a Pourbaix diagram (r²SCAN, with tabulated energies of ions and oxides) gives Hf2 Pd4 Pt9 (P6₃/mcm) (pH: 14) a ΔG_pbx (pH 14, 0 V) of 0.29 eV per atom, a fraction of atoms, not counting oxygen and hydrogen, that pass into solution or the gas phase at pH 14 and a potential of 0 V of 0.00 % and a V(O-containing solid products)/V(parent) at pH 14, E = 0 V of 0.3. r²SCAN predicts that N31 Ti24 (C2/m) has a shear modulus μ of 88 GPa and a modulus of elasticity in tension of 225 GPa. r²SCAN predicts that the (114) surface of Mg4BeGa4 (C2/m) (remark: perhaps lowered by a distortion) has a surface energy σ of 0.80 J m-2. r²SCAN with spin-orbit coupling gives Cs8Li5Cu3Te8 (P-4m2) a VBM spin splitting (r2SCAN) of 0.000 meV, a linear spin-splitting coefficient at the valence band maximum (r2SCAN) of 0.06 eV Å, a Rashba character of the spin texture around the valence band maximum in r²SCAN of 0.00 %, a conduction-band-edge spin splitting calculated with r²SCAN of 0.000 meV and a r2SCAN k-linear spin-splitting coefficient at the CBM of 0.07 eV Å. LDA predicts that Zr5Mo2Ge2C6 (P63/mmc) has a V/N of 13.1 Å^3/atom. HSE06 predicts that SiSe2 (I-42d) has a calculated smallest direct gap of 3.31 eV. r²SCAN+rVV10 gives P4 Si28 Zn5 (P2/m) a calculated bandgap of 0.39 eV. r²SCAN predicts that the (010) surface of Be1 Se2 Zn1 (Pmc2₁) has a surface energy σ of 0.40 J m-2. HSEsol predicts that pyrite-type MgTe2 (Pa-3) has a formation energy of -0.72 eV per atom. r²SCAN predicts that Ca1 Cu1 Sb1 (P6₃/mmc) has a bulk modulus B of 58 GPa. RPBE predicts that the (100) surface of Ge2 Ir2 Pb1 Sn3 (P2₁/c) has a DFT-RPBE adsorption energy E_ads of C of 4.01 eV, a RPBE E_ad(CH₃) of 1.13 eV and an E_ads(C) − E_ads(CH₃) (RPBE) of 2.89 eV. r²SCAN+rVV10 predicts that the (101̄) surface of Ga3 In1 Se5 (C2) has a surface energy σ of 0.46 J m-2. r²SCAN gives Ba4Fe2Hf2O11 (P4/mmm) a V/N of 14.5 Å^3/atom. r²SCAN+rVV10, without spin-orbit coupling, averaged at 300 K, over all directions gives Ag1 Na1 O4 Sc2 (P6₃/mmc) an average hole effective mass of 2.82 mₑ. r²SCAN+rVV10 gives the (0001) surface of La5Ni2PtGa2Si3BrF (R3m) a surface energy σ of 0.31 J m-2. r²SCAN gives Ce2 O4 Sr1 (Fd3̄m) a V/N of 18.9 Å^3/atom. r²SCAN gives lutetium tungstate (R3̄c) a density ρ of 5.07 g/cm³, a signed distance to the hull of all other phases (positive above) of -5 meV atom⁻¹ and a crystal binding energy relative to isolated atoms of 6.75 eV per atom. r²SCAN+U gives Co8 O32 Po1 S7 (Cmm2) a V/N of 11.5 Å^3/atom. r²SCAN gives As2 Co1 Mn1 (P3̄m1) a bulk modulus B of 112 GPa. HSE06 predicts that kotoite-type magnesium orthoborate has a HSE06 integrated intensity of the strongest infrared band of 1914 km/mol per formula unit, a HSE06 total integrated infrared absorption intensity per unit volume of 75.64 km/mol per Å³, a fraction of the total IR intensity in the strongest line (HSE06) of 25 % and a highest Γ-point phonon frequency without LO–TO splitting (HSE06) of 1349 cm^-1. r²SCAN gives Sb1 Sn4 Te2 (R3m) a formation energy of -0.12 eV per atom. r²SCAN predicts that N3 Ta1 Zn2 (Cmc2₁) has a calculated bandgap of 2.67 eV. Measurements on N3 Ta1 Zn2 (alloy, P63mc) find a band gap of 2.4 eV (film, UV-Vis absorption). r²SCAN predicts that a neutral O vacancy (VO) in La1 Mn1 Nb15 O48 Sr7 (P1) (O-rich) has a formation energy E_f of 3.23 eV. r²SCAN predicts that Cu2 Pr4 Te3 (C2/m) has a formation energy of -1.18 eV per atom. r²SCAN gives ordered Mg₀.₅Zn₀.₅O (P4/mmm) an electron density-of-states effective mass of 0.27 mₑ, a valence-band DOS effective mass of 2.70 mₑ, a minimum directional electron effective mass of 0.27 mₑ, an electron effective mass in the heaviest direction of 0.27 mₑ, a splitting between the spin-up and spin-down conduction band minima of 0.00 eV and a minimum splitting between the top two valence bands near the VBM of 0.08 eV. r²SCAN gives the (001) surface of Ba1 La2 O4 (Cmcm) a surface energy σ of 0.73 J m-2. r²SCAN gives Ag2Se (P21/c) a net magnetic moment μ of 0.00 μ_B/atom. r²SCAN predicts that Ba3Sr2Sc4NbO13 (P4/mmm) has a net magnetic moment μ of 0.00 μ_B/atom. r²SCAN predicts that TaW4GeB2 (I4/mcm) has a formation energy of -0.23 eV per atom. r²SCAN predicts that B4 C2 La1 Th1 (Pbam) has a V/N of 12.2 Å^3/atom. r²SCANh gives Ga15 Mn1 O48 Y16 (P1̄) a calculated bandgap of 2.39 eV. r²SCAN predicts that ordered Sn₀.₂₅Ge₀.₅Si₀.₂₅ (I4̄2d) has a signed distance to the hull of all other phases (positive above) of 38 meV atom⁻¹.